Calculated properties

optB86b-vdW+U run on Mg6O8Sn [Fm-3m], Au dopant on a Mg site, site fraction 1/24 finished: theoretical HOMO-LUMO gap = 0.339 eV
rev-vdW-DF2 run on Al2Y3 [P4/mbm], neutral Al-on-Y antisite defect (6-fold site), 30-atom supercell finished: near-Fermi-level density of states (DOS, window half-width ≈ 0.4 eV) = 1.171 states/eV per atom
DFT (PBEsol) run on Cu3Au-type Ir3V, Fe dopant on a vanadium site, site fraction 1/8 finished: near-Fermi-level density of states (DOS, window half-width ≈ 0.4 eV) = 0.678 states/eV per atom, electron spin polarization in an energy window around E_F = 4.54 %, total spin magnetic moment of the cell = 4.124 μB, highest spin moment of any atom = 2.980 μB
HISS run on MgVO3 [Cmcm] finished: theoretical HOMO-LUMO gap = 5.417 eV, highest spin moment of any atom = 0.782 μB
r²SCAN+SOC run on (110) Cu5La4Y surface [P4/mmm], 10.0 Å thick finished: near-Fermi-level density of states (DOS, window half-width ≈ 0.2 eV) = 0.917 states/eV per atom
DFT (PBEsol) run on TiNbNi2Si4 [P4mm], Ga substituting for Si (site 2 of 3), 1 in 16 finished: unit-cell parameter a = 3.558 Å, cell length c = 8.425 Å, average nearest-neighbor distance at the 4-coordinate dopant site = 2.403 Å, ΔV_atom/V_atom = 0.378 %
DD-r²SCANH run on selenium dioxide [P2_12_12_1], Sb dopant on a Se site, site fraction 1/8 finished: theoretical HOMO-LUMO gap = 2.626 eV, total spin magnetic moment of the cell = 1 μB, highest spin moment of any atom = 0.162 μB
HSE06 hybrid DFT run on Li2ScRhO4 [P2/m], Co substituting for Li (site 2 of 2), 1 in 8 finished: theoretical largest gap near E_F = 0.669 eV, theoretical HOMO-LUMO gap = 0.669 eV, total spin magnetic moment of the cell = 2 μB, highest spin moment of any atom = 1.960 μB
HSE06 hybrid DFT run on (100) AgAlMg6 surface [I4/mmm], 6.7 Å thick (remark: doubtful: it includes the strain energy of another functional's geometry) finished: γ_surf = 0.79 J m-2
r2SCAN meta-GGA run on Ag2Ca3Pd [P4/mmm], Pt dopant on a Pd site, site fraction 1/4 finished: substitutional energy = -0.64 eV
DFT (PBEsol) run on Si2Sn3 [Imma], neutral Sn-on-Si antisite defect (site 1 of 2), 30-atom supercell, Sn-rich conditions finished: defect formation enthalpy ΔH_f = 0.10 eV
PET-OMat-S (machine-learned potential) run on Ge4Pd3RhY2 [C222], Co dopant on a Pd site (4-fold site), site fraction 1/9 finished: substitutional energy = 0.49 eV
PET-OMat-S (machine-learned potential) run on SSi2TeZr2 [P4mm] finished: polycrystalline shear modulus in the Voigt-Reuss-Hill approximation = 50.98 GPa, Young's modulus (Voigt–Reuss–Hill average) = 124.4 GPa, elastic stiffness c11 = 195.0 GPa, elastic stiffness c12 = 45.18 GPa, elastic stiffness c13 = 38.17 GPa, elastic stiffness c33 = 85.20 GPa
rVV10 run on Pt5Se9Te [P1], Fe dopant on a Pt site (site 5 of 5), site fraction 1/10 finished: near-Fermi-level density of states (DOS, window half-width ≈ 0.4 eV) = 0.341 states/eV per atom, electron spin polarization in an energy window around E_F = -20.75 %, total spin magnetic moment of the cell = 0.931 μB, highest spin moment of any atom = 1.001 μB
DFT (PBEsol) run on C2LiO6Sc [R-3], B dopant on a C site, site fraction 1/8 finished: total spin magnetic moment of the cell = 0.999 μB, highest spin moment of any atom = 0.119 μB
rMS-RPBEl run on (100) FeOPdTe surface [P4/nmm], 7.7 Å thick finished: electron work function = 4.46 eV
DD-r²SCANH run on S4TaTl3 [I-43m] finished: theoretical largest gap near E_F = 3.628 eV, theoretical HOMO-LUMO gap = 3.628 eV; vs lab value: band gap 2.7 eV (optical absorption edge)
DFT-LDA run on CdHgS3Zn [Pmm2], neutral Zn-on-S antisite defect (next to 1 Cd, 2 Hg and 1 Zn), 24-atom simulation cell, with respect to the elemental phases finished: defect formation enthalpy ΔH_f = 3.39 eV
rVV10 run on Mo2NbS10W2 [Cm], 2D sheet, 1 monolayer finished: electron work function = 5.93 eV
r2SCAN meta-GGA run on (110) Al5Fe3 surface [P4/mmm], 10.4 Å thick (remark: doubtful) finished: magnetic moment = 0.35 μB per atom
WC run on SrCaScCuO6 [F-43m] finished: near-Fermi-level density of states (DOS, window half-width ≈ 0.4 eV) = 0.477 states/eV per atom
r2SCAN meta-GGA run on Mg2Au3Bi [P4/mmm] finished: E_f = -0.36 eV atom⁻¹
SG4 run on (110) Mg3Sr4Zn2 surface [C2/m], 17.0 Å thick (remark: doubtful: it includes the strain energy of another functional's geometry) finished: γ_surf = 0.70 J m-2
DFT (PBEsol) run on (100) C4TaZr4 surface [I4/m], 3.6 Å thick finished: near-Fermi-level density of states (DOS, window half-width ≈ 0.2 eV) = 0.963 states/eV per atom